formula  symmetry  system  theory  result  observed
Cs6TlTe2  R-3m  -  GGA-PBE  volume 62.0 A^3/atom  -
LaHgCd  P6/mmm  -  r2SCAN meta-GGA  shear elastic modulus 23 GPa; modulus of elasticity 61 GPa  -
vacancy-ordered double perovskite Rb2SnCl6  Fm-3m, no. 225  -  G0W0 with the Bethe-Salpeter equation (from r²SCAN)  theoretical G0W0+BSE optical gap 4.31 eV; energy of the lowest-lying direct excitonic state at the G₀W₀+BSE level 4.31 eV; theoretical Eb of the optical-gap exciton 1.21 eV  optical gap = 4.42 eV (powder, diffuse reflectance)
KAuI3  P21/c  no spin  r²SCAN+rVV10  ΔHf -0.73 eV per atom  -